First-principles data

ordered GaTe0.25Se0.25S0.5 (Fmm2)
functional: PET-OMAD-S (machine-learned potential)
heat of formation: -0.38 eV/atom

ordered Mg0.75Hg0.25S0.25Te0.75 (P3m1)
functional: PET-OMat-S (machine-learned potential)
K0: 37 GPa

ordered W0.25Mo0.75SSe (Pm)
functional: PBE+D3(BJ)
heat of formation: -0.82 eV/atom

L12 Pt3Zn (Pm-3m)
functional: CHGNet 0.3.0 (machine-learned potential)
Hill shear modulus: 28.75 GPa
VRH Young's modulus: 82.47 GPa
elastic constant C11: 237.0 GPa
elastic constant C12: 194.5 GPa
elastic constant C44: 35.20 GPa
ν_VRH: 0.434

EuZn2Ge2 (P4/nmm), +4.5% shear strain between [110] and [001]
functional: GGA-PBE
maximum spin magnetic moment on a single atom: 6.556 μB
E_strained − E_unstrained: 4.278 meV/atom
shearing stress: 1.537 GPa

InBNAs (P-6m2)
functional: PET-MAD-S 1.6+D3(BJ) (machine-learned potential)
elastic constant C44: 6.47 GPa
ν_VRH: 0.288

magnesium indium aluminum oxide MgInAlO4 (Imma), ε_[001] = -2%, uniaxial
functional: HSE06@PBE
computed smallest valence-to-conduction band gap at the same k-point: 4.259 eV

SnP (Fm-3m), on the lattice of SnAs
functional: GGA-PBEsol
elastic constant C44: 31.12 GPa

MnCu intermetallic (R-3m)
functional: PET-OMat-S (machine-learned potential)
heat of formation: 0.24 eV/atom

ScPb2TaO6 (Amm2), -1% uniaxial strain along [001]
functional: GGA-PBEsol
V/N: 13.5 Å3/atom

Gd2CuO4 (I4/mmm)
functional: WC
remark: doubtful
DOS within ~0.2 eV of EF: 0.110 states/eV per atom
spin polarization near the Fermi level: 6.80 %

ordered MgGe0.5Sn0.5O3 (Cc), (100)-plane biaxial strain: +1.5%
functional: HSE
computed smallest valence-to-conduction band gap at the same k-point: 3.961 eV

ScTaAl2 intermetallic (Pmn21), (001)-plane biaxial strain: -1%
functional: LAK
computed VBM–CBM gap: 0.00 eV

NbMoTi2Si4 (Pmm2)
functional: WC
DOS within ~0.2 eV of EF: 0.492 states/eV per atom

Al2Te3 (aluminum telluride) (P-3m1), ε_[11-20] = +2.4%, uniaxial
functional: PBE+D3(BJ)
DOS within ~0.2 eV of EF: 0.328 states/eV per atom
E_strained − E_unstrained: 3.220 meV/atom
σ_uniaxial (tensile > 0): 1.598 GPa

magnesium cobalt fluoride MgCoF5 (C2/c)
functional: r²SCAN
net spin moment: 0.00 μB per atom

platinum palladium silicide PtPdSi (P-62m)
functional: GGA-PBE
elastic constant C33: 215.5 GPa
elastic constant C44: 89.39 GPa

SnO2 (tin dioxide) (P6222)
functional: PET-MAD-S 1.6 (machine-learned potential)
V/N: 22.5 Å3/atom
expt.: SnO2 (P42/mnm): volume = 11.92 Å³/atom (diffraction)

sodium strontium bismuth oxide NaSr3BiO6 (R-3c), ε_[1-100] = -1.2%, uniaxial
functional: GGA-PBE
computed smallest valence-to-conduction band gap at the same k-point: 1.956 eV

CuZnCr4O8 (I-4m2)
functional: GGA-PBEsol
net spin moment: 0.00 μB per atom

titanium tantalum carbide TiTaC2 (R3m)
functional: DFT-LDA
DOS within ~0.2 eV of EF: 0.356 states/eV per atom
mean Fermi velocity ⟨vF⟩: 4.938 10⁵ m/s

SrRuO3 (I4/mcm), +1.2% uniaxial strain along [110]
functional: MACE-MPA-0 (machine-learned potential)
V/N: 12.6 Å3/atom
expt.: unstrained SrRuO3 (Pnma): volume = 12.08 Å³/atom (diffraction)

Ge2N2O (Imm2), -1.5% uniaxial strain along [010]
functional: PBEsol+D3(BJ)
me*: 0.32 m0

HfNbSi2O8 (P2)
functional: r²SCAN
density: 5.853 g/cm3
mean NN distance: 1.818 Å
lattice parameter a: 5.189 Å
unit-cell parameter b: 5.328 Å
lattice constant c: 5.268 Å
angle between the a and c axes of the conventional cell: 117.5 degrees

B20 PtAl (P213), P = 12 GPa
functional: GGA-PBE
remark: doubtful
DOS within ~0.2 eV of EF: 0.163 states/eV per atom

strontium chromium tin oxide Sr2CrSnO6 (Fm-3m)
functional: LDA+U
remark: doubtful: the smearing may have much effect on the result
net spin moment: 0.21 μB per atom

cubic rubidium hexabromostannate
functional: GGA-PBEsol
K0: 13 GPa
expt.: bulk modulus = 13.3 GPa (Brillouin scattering / ultrasonics)

ordered Mg0.5Cd0.5Cl2, sheet, in-plane εxx = εyy = +1.5%
functional: revPBE+D3(BJ)
computed VBM–CBM gap: 4.49 eV

magnesium tin sulfide MgSnS2 (P4/nmm)
functional: r2SCAN+rVV10
me*: 0.59 m0

ordered Si1.5Ge0.5C (I-4m2)
functional: revPBE
V/N: 13.7 Å3/atom

ordered Rb0.5Na0.5PbI3 (P4/mmm)
functional: r2SCAN+rVV10
computed VBM–CBM gap: 1.36 eV

InAlS3 (R3c), +3% shear strain between [11-20] and [0001]
functional: GGA-PBE
E_strained − E_unstrained: 1.712 meV/atom
shearing stress: 0.914 GPa